| formula | symmetry | system | experiment | method | result |
|---|---|---|---|---|---|
| LaScSbTe | R3m | - | - | r2SCAN | mean density of states in a window of roughly ±0.2 eV centred on EF 0.478 states/eV per atom; avg. Fermi velocity vF 5.324 10⁵ m/s; direction-averaged Drude plasma frequency 3.791 eV; Drude ħω_p (ab-plane component) 3.710 eV; intraband plasma frequency ωp (E ∥ c) 3.946 eV; directionally averaged resistivity–mean free path product 20.52 10⁻¹⁶ Ω m² |
| Hf4CN3 | Cmmm | on the lattice of Ti4CN3 | - | vdW-DF3-opt2 | mean density of states in a window of roughly ±0.2 eV centred on EF 0.225 states/eV per atom |
| GaZn2Ti3 | P4/mmm | - | - | HSEsol | mean density of states in a window of roughly ±0.2 eV centred on EF 0.671 states/eV per atom |
| MgLaZnIn2 | I4mm | - | - | AM05 | mean density of states in a window of roughly ±0.2 eV centred on EF 0.291 states/eV per atom |
| SnNi | P6_3/mmc | ε = +1.5% along [0001], all other strain components zero | - | r2SCAN+SOC | mean density of states in a window of roughly ±0.2 eV centred on EF 0.515 states/eV per atom; avg. Fermi velocity vF 7.119 10⁵ m/s |
| Ga3InNSb3 | Cm | - | - | HSE06 | mean density of states in a window of roughly ±0.2 eV centred on EF 0.315 states/eV per atom |
| MoRb2I4Br2 | I4/mmm | - | - | AM05 | mean density of states in a window of roughly ±0.2 eV centred on EF 0.627 states/eV per atom; spin polarization near the Fermi level 99.97 %; largest single-site spin moment (m_max) 1.702 μ_B |
| NiSi2 | Fm-3m | +2% biaxial strain in the (001) plane, other dimensions held | unstrained NiSi2 (Fm-3m): plasma energy = 4.6 eV (Drude fit to optical constants); unstrained NiSi2 (Fm-3m): plasma energy = 4.6 eV | r2SCAN+rVV10 | mean density of states in a window of roughly ±0.2 eV centred on EF 0.279 states/eV per atom; avg. Fermi velocity vF 6.764 10⁵ m/s; direction-averaged Drude plasma frequency 5.444 eV; Drude ħω_p (ab-plane component) 5.479 eV; intraband plasma frequency ωp (E ∥ c) 5.373 eV; directionally averaged resistivity–mean free path product 13.74 10⁻¹⁶ Ω m² |
| Al3Co2Ag | P4/mmm | - | - | MS-B86bl | mean density of states in a window of roughly ±0.2 eV centred on EF 0.474 states/eV per atom |
| AgSi | P2_1/m | - | - | r2SCAN | mean density of states in a window of roughly ±0.2 eV centred on EF 0.231 states/eV per atom; avg. Fermi velocity vF 9.406 10⁵ m/s; direction-averaged Drude plasma frequency 5.757 eV; directionally averaged resistivity–mean free path product 15.22 10⁻¹⁶ Ω m² |
| VNb7 | I4/mmm | - | - | HSEsol | mean density of states in a window of roughly ±0.2 eV centred on EF 1.206 states/eV per atom |
| GaZnAuSr | R3m | - | - | WC | mean density of states in a window of roughly ±0.2 eV centred on EF 0.599 states/eV per atom; avg. Fermi velocity vF 5.022 10⁵ m/s |
| Pd3Ti | I4/mmm | - | - | PBEsol | mean density of states in a window of roughly ±0.2 eV centred on EF 0.541 states/eV per atom; avg. Fermi velocity vF 3.458 10⁵ m/s; direction-averaged Drude plasma frequency 3.901 eV; Drude ħω_p (ab-plane component) 3.655 eV; intraband plasma frequency ωp (E ∥ c) 4.352 eV; directionally averaged resistivity–mean free path product 14.81 10⁻¹⁶ Ω m² |
| RhPdTi2La | I4mm | - | - | vdW-DF-cx | mean density of states in a window of roughly ±0.2 eV centred on EF 0.837 states/eV per atom |
| Ta2Nb2CN3 | Pmm2 | - | - | LDA | mean density of states in a window of roughly ±0.2 eV centred on EF 0.415 states/eV per atom |
| Hf3TaC4 | Pm-3m | - | - | PBEsol | mean density of states in a window of roughly ±0.2 eV centred on EF 0.194 states/eV per atom; modulus of rigidity (Hill average) 212.1 GPa; polycrystalline Young's modulus (Hill) 505.8 GPa; elastic stiffness c11 603.1 GPa; elastic stiffness c12 109.7 GPa; elastic stiffness c44 191.7 GPa |